HSE06 run on Au2Pd3Ti in Cmmm, orthorhombic finished: lowest zone-center optical phonon frequency (negative if imaginary) = 82.55 cm⁻¹
r²SCAN+SOC run on KTlI2 in R3m, +3% uniaxial strain along [11-20] finished: cell volume per atom = 44.8 A^3/atom
HSE06 run on Sn2Ba in Fd-3m, cubic (remark: doubtful: it includes the strain energy of another functional's geometry) finished: ΔHf = -0.57 eV per atom
LDA run on Co3FeMnSc in R3m, rhombohedral (remark: doubtful: it includes the strain energy of another functional's geometry) finished: ΔHf = -0.04 eV per atom
r2SCAN run on LaNiO2 in P4/mmm, -2% biaxial strain in the (100) plane (remark: doubtful) finished: ΔE vs. the undeformed cell = 10.42 meV atom⁻¹, average in-plane normal stress (+ tensile, − compressive) = -6.667 GPa
r2SCAN run on W5AlTa4 in P4/mmm, tetragonal finished: lowest zone-center optical phonon frequency (negative if imaginary) = 45.14 cm⁻¹
PET-OMat-S (machine-learned potential) run on BaGa2As2 in R-3m (remark: without LO-TO splitting) finished: highest-frequency Γ mode without LO–TO splitting = 253 cm⁻¹
optB88-vdW run on Zr2Hf3Sc in P-62m, hexagonal (remark: doubtful: it includes the strain energy of another functional's geometry) finished: ΔHf = -0.05 eV per atom
r²SCAN-L run on BeHg3SeTe3 in Pmm2, orthorhombic finished: ΔHf = -0.19 eV per atom
evGW0@r²SCAN run on Zn2HgCdS4 in Cm, monoclinic, -1.5% [010] uniaxial strain finished: calculated min. direct gap = 2.141 eV
LDA run on GaNbHf2 in P4/mmm, tetragonal finished: cell volume per atom = 18.0 A^3/atom
PBEsol run on MoSiGe in P3_212, trigonal, biaxially strained by +0.75% in the (0001) plane finished: lowest zone-center optical phonon frequency (negative if imaginary) = 147.7 cm⁻¹
r2SCAN run on 6H-zinc sulphide, under 4.5 GPa pressure finished: cell volume per atom = 18.6 A^3/atom [lab value: ZnS (8-layer polytype, P63mc) at ambient pressure: volume 19.71 Å³/atom (diffraction)]
HISS run on Zn2Ag2Ca3P4 in P-3m1, trigonal (remark: doubtful) finished: calculated Eg = 0.36 eV
rSCAN run on half-Heusler titanium cobalt antimonide in F-43m, cubic, uniaxially strained by -3% along [110], zero transverse strain finished: calculated min. direct gap = 1.871 eV
AM05 run on D019 SnFe3 finished: electronic density of states near the Fermi level (within about 0.2 eV) = 0.656 states/eV per atom, spin polarisation of the electronic states near the Fermi level = -9.73 %, largest on-site spin moment = 2.364 μ_B [lab value: ordered moment 2.27 μB (single crystal, for Fe, 2 K, SQUID saturation magnetisation per Fe)]
r2SCAN run on InAg in P6_3/mmc, hexagonal finished: calculated Eg = 0.00 eV
r2SCAN run on Ca3In2As4 in C2/m finished: cell volume per atom = 28.0 A^3/atom
HSE06 run on Mo3GeSi2 in P4/mmm, tetragonal, lattice parameters set to Ru3GeSi2 values finished: electronic density of states near the Fermi level (within about 0.2 eV) = 0.767 states/eV per atom
PBEsol run on Au2GeSe3 in Cc, monoclinic finished: calculated min. direct gap = 0.661 eV
LDA run on Ag2AsS3 in Imm2 finished: cell volume per atom = 20.8 A^3/atom
DD-r²SCANH run on Cd2HgZn2Se5 in R3m finished: calculated Eg = 1.27 eV
MS-B86bl run on GaY3Se2 in Immm, orthorhombic, biaxially strained by +1% in the (001) plane finished: electronic density of states near the Fermi level (within about 0.2 eV) = 0.223 states/eV per atom
HSE03+SOC run on CdCu2GeSeTe3 in Cm, monoclinic, biaxially strained by +0.75% in the (001) plane finished: calculated Eg = 0.34 eV
PBEsol on HSE06 bands + SOC run on HfSiC2 in P3m1, trigonal, +0.5% [0001] uniaxial strain (remark: doubtful) finished: directionally averaged electron mobility at 300 K = 600.2 cm²/(V s), average electron mobility perpendicular to the stress at 300 K = 831.6 cm²/(V s)
vdW-DF-cx run on AlInBAs3 in Pmn2_1, orthorhombic finished: calculated Eg = 0.51 eV
PBEsol run on GaInS2 in I4/mcm, tetragonal finished: crystal density = 4.642 g/cc, average nearest-neighbour interatomic distance = 2.445 angstrom, a = 7.776 angstrom, unit-cell parameter c = 5.885 angstrom, average of the 4 shortest interatomic distances from the Ga site = 2.285 angstrom
r2SCAN run on AlGa3P3Sb in Cm, monoclinic finished: cell volume per atom = 22.3 A^3/atom
optB88-vdW run on SnAg3 in Pmm2, orthorhombic finished: cell volume per atom = 19.5 A^3/atom [lab value: SnAg3 (Pmmn): volume 18.49 Å³/atom (diffraction)]
r2SCAN run on lithium peroxide in P-62m, hexagonal, uniaxially strained by +3% along [1-100], zero transverse strain finished: average nearest-neighbour interatomic distance = 1.775 angstrom, shortest Li–X distance (X in the first shell) = 1.990 angstrom, maximum first-shell Li–neighbour separation r_max = 2.136 angstrom
PET-OMat-S+D3(BJ) (machine-learned potential) run on Al5Ga2P7 in R3m, rhombohedral finished: B0 = 86 GPa
HSE06 run on Na4HF3 in Pm-3m finished: calculated Eg = 6.75 eV